Calculated properties

crystal & space group & system & functional & bulk modulus [GPa] & experiment \\
\hline
O9 Re2 V1 & #36 & - & r²SCAN+rVV10 & 37 & - \\
Fe$_2$(CH$_4$N$_2$S)$_2$(NO)$_4$(S$_2$O$_3$) & #2 & - & r²SCAN+rVV10 & 17 & - \\
Ag2 Al1 Sr2 & #71 & - & r²SCAN & 41 & - \\
Al16 Pd7 Zr6 & #225 & - & r²SCAN & 141 & - \\
Rh1 Ru6 Ta5 & #71 & - & r²SCAN & 274 & - \\
Pt2 Te3 & #166 & - & r²SCAN+D4 & 61 & - \\
Ge2 Rh4 Y1 & #62 & - & r²SCAN & 184 & - \\
Ba2 O6 Sr1 U1 & #14 & - & r²SCAN+rVV10 & 102 & - \\
molybdenum digermanide & #180 & no spin & r²SCAN & 177 & - \\
Ni1 Sb15 Si16 Te48 & #146 & - & r²SCAN+rVV10 & 26 & - \\
manganese(II) ferrocyanide & #162 & - & r²SCAN & 72 & - \\
diarsenic trioxide & #4 & - & r²SCAN+rVV10 & 20 & As2O3 (P21/c): bulk modulus 21 GPa (synchrotron powder diffraction in helium to 30 GPa) \\
rhodium triarsenide & #204 & - & r²SCAN+rVV10 & 133 & bulk modulus 130 GPa (skutterudite) \\
Ruddlesden-Popper Sr$_3$Fe$_2$O$_7$ & - & - & r²SCAN & 141 & - \\
Ga16 La7 O36 Ta1 & #1 & - & r²SCAN & 136 & - \\
Hf2 O6 Ti1 & #136 & - & r²SCAN & 229 & - \\
Ba1 O8 V2 Zn2 & #147 & - & r²SCAN+U & 72 & - \\
B2 Ge1 Mn5 & #140 & - & r²SCAN & 126 & - \\
B1 Be3 Nb3 & #44 & - & r²SCAN & 193 & - \\
La2Mg5Ag5 & Pmmm & - & r²SCAN & 59 & - \\
Mo$_2$GaC MAX phase & - & - & r²SCAN & 204 & - \\
La3Mg7In4 & Immm & - & r²SCAN & 45 & - \\
TaPdPt2 & Pmmn & - & LDA & 295 & - \\
Ba6 Na2 O15 Si4 & #14 & - & r²SCAN & 82 & - \\